Calculated properties

GGA-PBEsol predicts that NiSbO2 (space group C2221, No. 20) (+3% uniaxial deformation along [100], cell otherwise fixed) has a DOS within ~0.2 eV of E_F of 0.197 states/eV per atom, an electron spin polarization in an energy window around E_F of -73.58 %, a highest spin moment of any atom of 0.929 Bohr magnetons, an E_strained − E_unstrained of 5.060 meV atom⁻¹ and a uniaxial stress (+ tensile, − compressive) of 3.896 GPa.
DFT-LDA predicts that B2 NiMn (uniaxial [110] strain of +1.6%) has a total magnetic moment per atom of 2.16 μ_B/atom.
r2SCAN+rVV10 gives Ag2CuGeS4 (space group I-4, No. 82) a theoretical band gap E_g of 0.00 eV.
GGA-PBEsol gives CaCd2Al2Se6 (space group P1, No. 1) an average volume per atom of 28.1 Å³ per atom.
r2SCAN meta-GGA gives MgZn4O5 (space group I-4m2) a hole effective mass m_h* harmonically averaged over directions of 0.780 m0.
MS2 predicts that boron phosphide (space group P63/mmc, No. 194) has a DOS within ~0.2 eV of E_F of 0.235 states/eV per atom, a ⟨v_F⟩ of 10.88 10⁵ m/s and an E − E_ZB of 1428 meV atom⁻¹.
GGA-PBEsol gives Li2HgBr4 (space group I-42m, No. 121) (under an applied pressure of 0.5 GPa) an average volume per atom of 27.3 Å³ per atom.
GGA-PBEsol predicts that Ti2AgAl3 (space group P3m1, No. 156) has a ΔH_f of -0.11 eV per atom.
rVV10 gives HfZrS3Te (space group Cm) (+1.5% biaxial strain in the (100) plane, other dimensions held) (remark: without LO-TO splitting) a highest optical phonon frequency at Γ of 291 1/cm.
In experiments on unstrained MoSe2 (3-layer polytype, R3m), a = 3.292, c = 19.392 Å (powder). In experiments on unstrained MoSe2 (P63/mmc), the density is 6.9 g/cm³. r2SCAN+D3(BJ) predicts that 3R-molybdenum diselenide (uniaxial [0001] strain of -1.6%) has a unit-cell parameter a of 3.309 Å, a c-axis length of 19.14 Å, a density ρ of 6.968 g/cm^3, a mean NN distance of 2.525 Å, a shortest Se–X distance (X in the first shell) of 2.525 Å and a maximum first-shell Se–neighbour separation r_max of 2.526 Å.
GGA-PBEsol predicts that Ag6CuNiIn4 (space group Cm, No. 8) has a highest Gamma-point phonon wavenumber of the calculated cell of 182.2 1/cm and a formation energy referenced to the Amm2 phases of Ag3CuIn2 and Ag3NiIn2 of 1.331 meV atom⁻¹.
r2SCAN meta-GGA predicts that CaCu2Sn2 (space group C2/m, No. 12) (-1.5% uniaxial deformation along [001], cell otherwise fixed) has a DOS within ~0.2 eV of E_F of 0.357 states/eV per atom, an E_strained − E_unstrained of 1.969 meV atom⁻¹ and a uniaxial stress (+ tensile, − compressive) of -2.064 GPa.